With PBE+U, we obtain for monoclinic Co$_{2}$AgP$_{2}$O$_{8}$ (P2$_{1}$/c) a largest spin moment on one atom of 2.760 μB. Calculations on rhombohedral Mn$_{2}$ZrTiO$_{6}$ (R3) (uniaxial [1$\bar{1}$00] strain of +1.5%, laterally clamped) with DFT-PBEsol yield a largest spin moment on one atom of 3.989 μB, an energy relative to the unstrained cell of 2.079 meV/atom and a uniaxial stress, positive in tension of 4.064 GPa. With DFT-HSE06, we obtain for tetragonal La$_{2}$LuFeO$_{6}$ (P4/mmm) (P = 5 GPa) a largest spin moment on one atom of 2.513 μB. With PBE+U, we obtain for monoclinic Li$_{2}$V$_{4}$O$_{9}$ (C2/c) a largest spin moment on one atom of 1.080 μB. With DFT-r2SCAN, we obtain for layered perovskite K$_{2}$MnF$_{4}$ (uniaxial strain ε = +1.5% along [110]) a largest spin moment on one atom of 4.471 μB. Measurements on unstrained K2MnF4 (K2NiF4 type, I4/mmm) find an ordered moment of 4.54 μB (single crystal, for Mn, 4.2 K, neutron scattering). Calculations on rhombohedral Mn$_{3}$TeO$_{6}$ (R$\bar{3}$) with PBE0 (remark: not the ground state) yield a largest spin moment on one atom of 4.578 μB. Calculations on Mn2HgTe3 (I-4m2) (spins alternating (100) planes) with DFT-PBE yield a largest spin moment on one atom of 4.114 μB. Calculations on monoclinic Li$_{4}$Co$_{3}$OF$_{8}$ (Cm) with WC yield a largest spin moment on one atom of 2.670 μB. With DFT-PBE, we obtain for perovskite YCrO$_{3}$ (remark: not the ground state) a largest spin moment on one atom of 2.355 μB. In experiments on it, the ordered moment is 3 μB (orthorhombic perovskite, for Cr, neutron diffraction). With DFT-PBE, we obtain for cubic Ta$_{3}$CoAl$_{2}$C (Fd$\bar{3}$m) a largest spin moment on one atom of 0.000 μB. Calculations on spinel CdCr2Se4 (Fd-3m) with SCAN yield a largest spin moment on one atom of 3.064 μB. Calculations on orthorhombic CsLi$_{2}$FeO$_{3}$ (Pmmn) with PBE+U yield a largest spin moment on one atom of 4.140 μB. With DFT-PBEsol, we obtain for spinel CoRh$_{2}$O$_{4}$ ((001) in-plane biaxial strain of +2%, no out-of-plane cell relaxation) a largest spin moment on one atom of 2.329 μB, an energy relative to the unstrained cell of 10.91 meV/atom and a mean in-plane stress, positive in tension of 8.285 GPa. Measurements on unstrained CoRh2O4 (cubic spinel, Fd-3m) find an ordered moment of 3.11 μB (for Co, 4 K, neutron powder diffraction). With LDA (VWN), we obtain for a sheet of CrOCl (+2.4% biaxial strain in its plane) a largest spin moment on one atom of 2.613 μB. Calculations on tetragonal La$_{2}$FeAlO$_{6}$ (P4/mmm) with DFT-PBEsol (remark: doubtful) yield a largest spin moment on one atom of 2.068 μB. Calculations on monoclinic Na$_{2}$CuF$_{4}$ (P2$_{1}$/c) with PBE+D3 yield a largest spin moment on one atom of 0.761 μB.